Computed values

r²SCAN gives Ir substituting for Cu (site 1 of 2) in Cu3Nb2O8 (space group P-1) (1 in 6) (remark: not the ground state) a calculated largest E_g near the Fermi energy of 0.839 eV and a calculated energy separation between the highest filled and lowest empty states of 0.000 eV. In the lab, Cu3Nb2O8 (P-1) shows a band gap of 2.5 eV (film, 145 nm, 295 K, UV-vis absorption edge).
HSE predicts that a Pb dopant on a Bi site (6-fold site) in MnBi₂Te₄ (space group P1̄, triclinic) (sublattice concentration 1/8) (remark: not the ground state) has a calculated largest E_g near the Fermi energy of 0.848 eV, a calculated energy separation between the highest filled and lowest empty states of 0.000 eV, a net spin magnetization integrated over the cell of 19 μ_B and a maximum site-projected spin moment of 4.393 μ_B. Experiment gives undoped MnBi2Te4 (R-3m) a band gap of 0.17 eV (single crystal, 30 K, infrared interband onset).